{"compound": "tetragonal B3As2Sb", "space_group": "No. 119", "method": "DFT (LDA)", "bulk modulus B0 [GPa]": 129}
{"compound": "monoclinic BaSrCd4As4", "space_group": "No. 12", "method": "DFT-PBE", "bulk modulus B0 [GPa]": 46}
{"compound": "YHf2B6", "space_group": "R-3m", "method": "DFT-PBEsol", "bulk modulus B0 [GPa]": 232}
{"compound": "B2NP", "space_group": "Amm2", "method": "PET-MAD-S 1.6+D3(BJ) (machine-learned potential)", "bulk modulus B0 [GPa]": 173}
{"compound": "L12 LuAl3", "space_group": "Pm-3m", "method": "DFT-PBEsol", "bulk modulus B0 [GPa]": 86}
{"compound": "trigonal PdAuSnSb", "space_group": "No. 156", "method": "DFT-PBEsol", "bulk modulus B0 [GPa]": 106}
{"compound": "AlB2-type HfB2", "space_group": "P6/mmm", "system": "at 2.5 GPa", "method": "DFT-PBEsol", "bulk modulus B0 [GPa]": 274, "expt.": "HfB2 (P6/mmm): bulk modulus 282 GPa (powder, radial X-ray diffraction under pressure)"}
{"compound": "Ga2PSb", "space_group": "I-42d", "method": "PET-OMAD-S (machine-learned potential)", "bulk modulus B0 [GPa]": 63}